GeSiO4 (space group P21), -0.75% biaxial strain in the (001) plane by DFT (PBE) → calculated bandgap energy 3.98 eV
NaAuBr$_{2}$ (space group R$\bar{3}$m), external pressure of 2 GPa by GLLB-SC → calculated bandgap energy 2.21 eV
otavite (CdCO3) (space group R-3c), +4.5% biaxial strain in the (0001) plane by HSE06@PBE → calculated bandgap energy 4.24 eV
InGa$_{2}$Al$_{2}$As$_{5}$ (space group Cm), biaxially strained by +1% in the (001) plane by HSE06@PBE → calculated bandgap energy 1.41 eV
BiSbSeTe$_{2}$, 2D sheet by DFT (PBEsol) → calculated bandgap energy 0.89 eV
Li$_{2}$SrSnS$_{4}$ (space group I$\bar{4}$2m) by HSE06@PBE → calculated bandgap energy 3.56 eV [measured: band gap 3.1 eV (powder, optical absorption edge)]
cubic BaSnO$_{3}$ (space group Pm$\bar{3}$m), initialized in Pm-3m symmetry by GW (G₀W₀@PBE) → calculated bandgap energy 2.10 eV [measured: band gap 3.0 eV (perovskite, approximate)]
HfO2 (space group P42/nmc) by HSE06 hybrid DFT → calculated bandgap energy 6.34 eV [measured: HfO2 (amorphous): band gap 5.7 eV (electron energy loss spectroscopy)]
InGaAlP$_{3}$ (space group P3m1), biaxially strained by -3% in the (0001) plane by HSE06@PBE → calculated bandgap energy 1.72 eV
SnSi4C5 (space group I-4m2), -1.5% biaxial strain in the (100) plane by r²SCAN+rVV10 → calculated bandgap energy 1.33 eV
Lu$_{2}$Ge$_{2}$O$_{5}$ (space group P$\bar{3}$m1) by HSE06@PBE → calculated bandgap energy 1.64 eV
LiC (space group Immm) by HSE06@PBE → calculated bandgap energy 4.53 eV
WMoS4, sheet, +1% uniaxial strain in its plane, at right angles to a shortest lattice vector by WC → calculated bandgap energy 0.00 eV
InGa3Al2N6 (space group Cm) by DFT (PBE) → calculated bandgap energy 1.67 eV
Cr$_{2}$FeCoO$_{6}$ (space group R3) by r2SCAN meta-GGA → calculated bandgap energy 0.60 eV
Sc$_{2}$Ga$_{2}$Al$_{3}$N$_{7}$ (space group Cm) by HSE06 hybrid DFT → calculated bandgap energy 3.40 eV
BPO$_{4}$ (space group P2$_{1}$), external pressure of 15 GPa by PBE0 → calculated bandgap energy 10.11 eV
BaSrHf2O6 (space group P4/mmm), +2% biaxial strain in the (001) plane, other dimensions held by HSE06@PBE → calculated bandgap energy 5.22 eV
PdPt (space group P4/mmm), at the lattice parameters of NiPt by r2SCAN meta-GGA → calculated bandgap energy 0.00 eV
InGaSeTe (space group C2) by rSCAN → calculated bandgap energy 0.66 eV
SnSiGe$_{2}$ (space group P3m1), uniaxial [1$\bar{1}$00] strain of +3.6% by DFT (PBE) → calculated bandgap energy 0.00 eV
YGaAlN$_{3}$ (space group Imm2), biaxially strained by +2.4% in the (001) plane by DFT (PBE) → calculated bandgap energy 1.40 eV
BaSrZr$_{2}$O$_{6}$ (space group Amm2) by PBE0@PBE → calculated bandgap energy 5.79 eV
Ag$_{2}$TaNbO$_{6}$ (space group R$\bar{3}$) by TPSS → calculated bandgap energy 1.48 eV